r2SCAN0 predicts that KNbO3 (potassium niobium oxide) in #221 has a calculated E_g of 3.94 eV. PBEsol-1/2 predicts that InI (indium monoiodide) in #63 (on the r2SCAN+rVV10 structure) has a calculated E_g (direct) of 2.29 eV. PBE+D3 predicts that Au2HfAl in Fm-3m has a formation energy from the elements of -0.51 eV/atom. vdW-DF2 gives CrF2 (chromium difluoride) in #14 a formation energy from the elements of -2.60 eV/atom. Experimentally, CrF2 (P21/c) has a formation enthalpy of -181 kcal/mol (single crystal, 298 K). revPBE predicts that Bi2MnTe4 (manganese bismuth telluride) in #166 (remark: it relaxed far from the starting structure) has a volume per atom of 41.3 A^3/atom. As measured, it has a volume of 31.69 Å³/atom (diffraction). GGA-PBEsol predicts that rhombohedral tetraboron carbide in #166 has a modulus of elasticity in shear (isotropic) of 172 GPa, an E (polycrystalline average) of 415 GPa, a polycrystalline Poisson's ratio ν of 0.204, a C11 of 503 GPa, a C12 of 126 GPa and a C13 of 79.2 GPa. Experiment gives it a shear modulus of 190 GPa (300 K), a Young's modulus of 441 GPa (rhombohedral, 293 K) and a Poisson's ratio of 0.162 (ceramic). GGA-PBEsol predicts that NdN (neodymium mononitride) in #225 has an a-axis length of 5.107 Å. Experimentally, it has a = 5.151 Å (NaCl type). GGA-PBE predicts that cubic Heusler GaMnNi2 has a μ_spin(Ni) of 0.38 μ_B and a μ_spin(Mn) of 3.32 μ_B. In the lab, GaMnNi2 (Fm-3m) shows an ordered moment of 0.24 μB (L2_1, for Ni, extrapolated to 0 K, polarised neutron scattering) and an ordered moment of 2.27 μB (for Mn, 230 K, Mn on Mn site). GGA-PBEsol gives CuAl2-type dimanganese boride a formation energy from the elements of -0.44 eV/atom. As measured, Mn2B (I4/mcm) has a formation enthalpy of -91.6 kJ/mol (tetragonal, 298 K). revTPSS gives PtPr in #62 an a-axis length of 7.304 Å, a unit-cell edge length b of 4.589 Å and a c lattice constant of 5.713 Å. HSE06+D3 gives TlAsSe2 in #14 an a-axis length of 6.155 Å, a unit-cell edge length b of 23.229 Å, a c lattice constant of 12.190 Å and a unit cell parameter beta of 107.98 degrees. BLYP gives NbI5 in P-1 (remark: it relaxed far from the starting structure) an a-axis length of 12.702 Å, a unit-cell edge length b of 13.576 Å, a c lattice constant of 16.220 Å, an interaxial angle alpha of 113.28 degrees, a unit cell parameter beta of 89.48 degrees and a unit-cell parameter γ of 117.58 degrees. As measured, it has a = 7.591, b = 10.322, c = 6.977 Å (X-ray diffraction, on the paper's own axes). r2SCAN0 predicts that AgIO3 (silver(I) iodate) in #29 has a volume per atom of 15.7 A^3/atom. Measurements on AgIO3 (Pca21) find a volume of 15.94 Å³/atom (diffraction). optB88-vdW predicts that Na3Si17 in Fd-3m has a formation energy from the elements of 0.01 eV/atom. PBE0 gives defect stannite In2HgTe4 a high-frequency relative permittivity of 8.59. Experiment gives it an electronic permittivity of 8.53 (defect stannite, single crystal, along c, 300 K, infrared reflectivity). optB88-vdW gives CuAu-I-type platinum manganese (remark: in its own antiferromagnetic order) a magnetic moment per atom of 0.00 μ_B/atom.